First-principles data

compound; space group; theory; remark; result; experimental value
lanthanum chromite; Pnma; HSE06 hybrid DFT; -; "electronic contribution to the dielectric constant 4.92; refractive index n 2.22; birefringence magnitude 0.025; reflectance in the transparent region below the gap 0.143; electronic contribution to the polarizability 7.97 Å³ per formula unit"; -
mullite-type Ga4Bi2O9; -; HSE06 hybrid DFT; -; "electronic contribution to the dielectric constant 4.08; refractive index n 2.02; birefringence magnitude 0.061; reflectance in the transparent region below the gap 0.114; electronic contribution to the polarizability 23.7 Å³ per formula unit"; refractive index 2.089 (at 580 nm, least principal value, prism method)
rhombohedral cesium lead fluoride; -; HSE06 hybrid DFT; -; "electronic contribution to the dielectric constant 2.68; refractive index n 1.64; birefringence magnitude 0.005; reflectance in the transparent region below the gap 0.058; electronic contribution to the polarizability 9.45 Å³ per formula unit"; CsPbF3 (Pm-3m): refractive index 1.599 (powder, at 589 nm, grain immersion)
La4NiO8; Cmmm; r2SCAN+U; has imaginary modes; "electronic contribution to the dielectric constant 5.76; refractive index n 2.40; birefringence magnitude 0.245; reflectance in the transparent region below the gap 0.170; electronic contribution to the polarizability 26.3 Å³ per formula unit; highest LO frequency of the IR-active modes 697 1/cm"; -
SnRhV; F-43m; r2SCAN meta-GGA; -; "electronic contribution to the dielectric constant 29.8; vibrational part of the static dielectric constant 14.6; refractive index n 5.46; birefringence magnitude 0.000; reflectance in the transparent region below the gap 0.477; electronic contribution to the polarizability 11.8 Å³ per formula unit"; -
Al2CuSi2O7F2; Pnma; HSE06 hybrid DFT; -; "electronic contribution to the dielectric constant 2.66; refractive index n 1.63; birefringence magnitude 0.060; reflectance in the transparent region below the gap 0.058; electronic contribution to the polarizability 12.6 Å³ per formula unit"; -
ZnNaKO2; C2/c; HSE06 hybrid DFT; -; "electronic contribution to the dielectric constant 2.90; refractive index n 1.70; birefringence magnitude 0.103; reflectance in the transparent region below the gap 0.068; electronic contribution to the polarizability 6.91 Å³ per formula unit"; -
silicon monotelluride; Cm; r2SCAN and r2SCAN+rVV10; -; "electronic contribution to the dielectric constant 10.3; vibrational part of the static dielectric constant 2.15; refractive index n 3.21; birefringence magnitude 0.796; reflectance in the transparent region below the gap 0.276; electronic contribution to the polarizability 11.1 Å³ per formula unit"; -
Yb2O2CN2; P-3m1; HSE06 hybrid DFT; -; "electronic contribution to the dielectric constant 3.76; refractive index n 1.94; birefringence magnitude 0.302; reflectance in the transparent region below the gap 0.102; electronic contribution to the polarizability 10.6 Å³ per formula unit"; -
FeCrV2O8; C2/m; HSE06 hybrid DFT; -; "electronic contribution to the dielectric constant 4.77; refractive index n 2.18; birefringence magnitude 0.010; reflectance in the transparent region below the gap 0.138; electronic contribution to the polarizability 19.1 Å³ per formula unit"; -
NbLu3O7; P-1; r2SCAN meta-GGA; -; "electronic contribution to the dielectric constant 4.57; vibrational part of the static dielectric constant 45.0; refractive index n 2.14; birefringence magnitude 0.081; reflectance in the transparent region below the gap 0.131; electronic contribution to the polarizability 18.1 Å³ per formula unit"; -
MoNaRb2F6; Fm-3m; r2SCAN+U and HSE06; -; "electronic contribution to the dielectric constant 2.15; vibrational part of the static dielectric constant 4.16; refractive index n 1.47; birefringence magnitude 0.000; reflectance in the transparent region below the gap 0.036; electronic contribution to the polarizability 10.6 Å³ per formula unit"; -
Ti2Ca2O5Se2; C2/m; r2SCAN meta-GGA; -; "electronic contribution to the dielectric constant 5.42; vibrational part of the static dielectric constant 42.6; refractive index n 2.33; birefringence magnitude 0.139; reflectance in the transparent region below the gap 0.159; electronic contribution to the polarizability 25.2 Å³ per formula unit"; -
GaLaBaS4; P21/m; HSE06 hybrid DFT; -; "electronic contribution to the dielectric constant 5.13; refractive index n 2.27; birefringence magnitude 0.086; reflectance in the transparent region below the gap 0.150; electronic contribution to the polarizability 24.8 Å³ per formula unit"; -
V2Ba3Se3S4; P63; r2SCAN+rVV10 and PBEsol+U; -; "electronic contribution to the dielectric constant 7.35; vibrational part of the static dielectric constant 7.01; refractive index n 2.71; birefringence magnitude 0.183; reflectance in the transparent region below the gap 0.213; electronic contribution to the polarizability 52.8 Å³ per formula unit"; -
LaAlB2O6; R-3; r2SCAN meta-GGA; -; "electronic contribution to the dielectric constant 3.26; vibrational part of the static dielectric constant 11.7; refractive index n 1.81; birefringence magnitude 0.079; reflectance in the transparent region below the gap 0.083; electronic contribution to the polarizability 10.8 Å³ per formula unit"; -